{"compound": "monoclinic Ca2SnGeS4", "space_group": "P2/m, monoclinic", "method": "LDA", "B0 [GPa]": 68}
{"compound": "Lu6As2PSb3", "space_group": "C2/m", "method": "PBEsol", "B0 [GPa]": 78}
{"compound": "stannite Cu2CdGeTe4", "method": "PBEsol", "B0 [GPa]": 53}
{"compound": "orthorhombic strontium metasilicate", "space_group": "P2_12_12_1, orthorhombic", "method": "SevenNet-0+D3(BJ) (machine-learned potential)", "B0 [GPa]": 57, "expt.": "SrSiO3 (Pm-3m): bulk modulus 211 GPa (diamond-anvil cell P-V data)"}
{"compound": "Ca2N2F", "space_group": "C2/c", "method": "PBEsol", "B0 [GPa]": 72}
{"compound": "cubic potassium silver zirconium selenide KAg3ZrSe4", "space_group": "P-43m, cubic", "method": "PBEsol", "B0 [GPa]": 35}
{"compound": "orthorhombic intermetallic Ta3VSn4", "space_group": "Amm2, orthorhombic", "method": "PBEsol", "B0 [GPa]": 109}
{"compound": "monoclinic potassium lithium titanium selenide K2Li2TiSe4", "space_group": "C2/m, monoclinic", "method": "PET-OMat-S (machine-learned potential)", "B0 [GPa]": 33}
{"compound": "Cd4MnSe2Te3", "space_group": "Imm2", "method": "PET-OMat-S (machine-learned potential)", "remark": "not the ground state", "B0 [GPa]": 39}
{"compound": "monoclinic Ba2Mn2Ni2SbAs3", "space_group": "C2, monoclinic", "method": "SevenNet-l3i5 (machine-learned potential)", "B0 [GPa]": 47}
{"compound": "tetragonal beryllium magnesium zinc sulfide BeMgZn2S4", "space_group": "P-42m, tetragonal", "method": "PET-OMat-S+D3(BJ) (machine-learned potential)", "B0 [GPa]": 76}
{"compound": "rhombohedral magnesium mercury zinc sulfide Mg2Hg2ZnS5", "space_group": "R3m, rhombohedral", "method": "PET-OMat-S (machine-learned potential)", "B0 [GPa]": 55}
{"compound": "tetragonal intermetallic SrMg2Pb2", "space_group": "I4/mmm, tetragonal", "method": "PBEsol", "B0 [GPa]": 33}
{"compound": "tetragonal palladium silver telluride Pd5AgTe", "space_group": "P4/mmm, tetragonal", "method": "HSE06", "B0 [GPa]": 135}
{"compound": "orthorhombic intermetallic HfTaCoNi", "space_group": "Amm2, orthorhombic", "method": "PBEsol", "B0 [GPa]": 203}
{"compound": "NaGaS2", "space_group": "P-3m1", "method": "PET-OMat-S (machine-learned potential)", "B0 [GPa]": 53}